Computed values

## ScNbSe4 (P2/m), sheet, 2 layers
rev-vdW-DF2 results
calculated energy band gap: 0.0 eV

## Zr2CN (R-3m)
r2SCAN+rVV10 results
density of states within about 0.4 eV of the Fermi energy: 0.237 states/eV per atom

## (11-20) ordered In0.5Ga0.5Sb surface (P3m1), 8.9 Å film
GGA-PBEsol results
surface energy per unit area: 0.4 J m⁻²

## TiSiO4 (titanium orthosilicate) (Cmmm)
AM05 results
remark: doubtful
⟨ε∞⟩: 5.836
directionally averaged long-wavelength refractive index: 2.416

## NbAl12 (Im-3), neutral B interstitial, 26-atom cell, Al-rich
GGA-PBEsol results
remark: doubtful
formation enthalpy: 0.4 eV

## (001) rutile-type vanadium difluoride surface, 4.9 Å film
LDA+U results
net magnetization: 1.0 μB/atom

## HfTa3C4 (P-43m)
MS2 results
density of states within about 0.4 eV of the Fermi energy: 0.321 states/eV per atom

## Li8Ag4BiSb3 (P-43m)
GGA-PBEsol results
remark: doubtful: the cell and its end members may not have kept one structure
enthalpy of mixing ΔH_mix from the F-43m end members Li2AgBi and Li2AgSb: 1.564 meV per atom

## ordered W0.5Mo0.5Ge0.5Si1.5 (Amm2)
GGA-PBEsol results
density of states within about 0.4 eV of the Fermi energy: 0.154 states/eV per atom

## Fe3Co (P4/mmm), Pd substituting for Co, 25% Pd
r2SCAN+rVV10 results
density of states within about 0.4 eV of the Fermi energy: 0.468 states/eV per atom
near-EF spin polarization: -45.54 %
total spin magnetic moment of the cell: 39.05 μ_B
largest atomic spin magnetic moment: 2.915 μ_B

## CuAlHf2O6 (R3)
GGA-PBE results
Hill-averaged shear modulus GH: 62.86 GPa
Young's modulus (Voigt–Reuss–Hill average): 167.8 GPa
elastic tensor component C11: 296.6 GPa
elastic tensor component C12: 173.5 GPa
elastic tensor component C13: 95.27 GPa
elastic tensor component C33: 234.8 GPa

## (10-10) ordered Zr0.5Ti0.5N surface (R-3m), 4.5 Å film
DFT-LDA results
density of states within about 0.2 eV of the Fermi energy: 0.540 states/eV per atom

## MnReS4 (P-1), sheet, 2 layers
PBE+D3(BJ) results
remark: doubtful
electron affinity χ: 4.8 eV

## Li3Al2, (10-11) film, about 11 Å thick ({411} on the underlying cubic axes)
revPBE results
density of states within about 0.2 eV of the Fermi energy: 0.301 states/eV per atom

## alpha-Sn (Fd-3m), (111) surface, 7.5 Å film, hydrogen-capped
GGA-PBEsol results
film thickness t between the outermost non-hydrogen atom centers: 4.587 Å
minimum pair distance r_min (H atoms omitted): 2.805 Å

## Li4TaBiNb2O12 (R3)
revPBE results
formation energy from the elements: -2.1 eV/atom

## orthorhombic NiGe (Pnma)
GGA-PBEsol results
density of states within about 0.2 eV of the Fermi energy: 0.303 states/eV per atom

## ordered GaTe0.5Se0.5, sheet
HSEsol results
calculated largest Eg near the Fermi energy: 2.002 eV
calculated gap between the highest occupied and lowest unoccupied levels: 2.002 eV

## Ta2O5 (ditantalum pentoxide) (Cmmm), N_O center (site 3 of 3), under +0.8% of biaxial strain in the (001) plane, 10% N
r²SCAN results
calculated gap between the highest occupied and lowest unoccupied levels: 1.567 eV

## Ag2In3, (0001) film, about 12 Å thick, with Sb for the outermost In
GGA-PBEsol results
WF: 4.3 eV

## MoGeSi (I4mm), (110) surface, 9.2 Å film
SevenNet-l3i5 (machine-learned potential) results
surface energy per unit area: 1.3 J m⁻²

## (11-20) rhombohedral molybdenum diboride surface, 9.1 Å film
PBE+rVV10L results
remark: doubtful: it includes the strain energy of another functional's geometry
surface energy per unit area: 3.4 J m⁻²

## A15 V3Ge, Si_Ge center, 1 in 8
GGA-PBEsol results
density of states within about 0.4 eV of the Fermi energy: 1.264 states/eV per atom

## C (carbon) (Ia-3), Al_C center, 1 in 32
DFT-LDA results
remark: doubtful: it includes the strain energy of another functional's geometry
substitution energy: 5.3 eV

## ordered Sc0.5In0.5N (P3m1)
GGA-PBE results
Hill-averaged shear modulus GH: 48.20 GPa
Young's modulus (Voigt–Reuss–Hill average): 128.7 GPa
elastic tensor component C11: 212.2 GPa
elastic tensor component C12: 110.3 GPa
elastic tensor component C13: 94.15 GPa
elastic tensor component C33: 163.1 GPa

## ordered Mg0.25Zn0.75Ge0.5Si0.5N2 (P1)
GGA-PBE results
conduction-band effective mass: 0.26 m_0

## (110) HfZrCN surface (P4/mmm), 6.9 Å film
GGA-PBE results
mean nearest-neighbor separation: 2.252 Å
film thickness (nucleus to nucleus): 4.788 Å
smallest interatomic separation: 2.181 Å

## (11-20) AlBN2 surface (P3m1), 7.1 Å film
HSE results
ionization energy: 5.8 eV

## CaPd2Ge2 (I4/mmm), Pb_Ge center, 1 in 10
r²SCAN results
substitution energy: 0.8 eV

## (110) zinc-blende copper monochloride surface, 16.8 Å film
GGA-PBEsol results
remark: doubtful: the cells may differ in a second way, such as a distortion that only some of them made, so their differences needn't come from the stated change
calculated Eg^dir: 1.372 eV
measured: bulk CuCl (zincblende, F-43m): band gap 3.43 eV (4.2 K, direct)

## (001) BaSn surface (Cmcm), 4.7 Å film
GGA-PBE results
density of states within about 0.2 eV of the Fermi energy: 1.278 states/eV per atom

## ordered W0.5Mo0.5SSe (Cm)
HSE06@PBE results
calculated energy band gap: 1.3 eV
measured: W0.5Mo0.5SSe (alloy, P63/mmc): optical gap 1.74 eV (nanostructure, UV-Vis absorbance)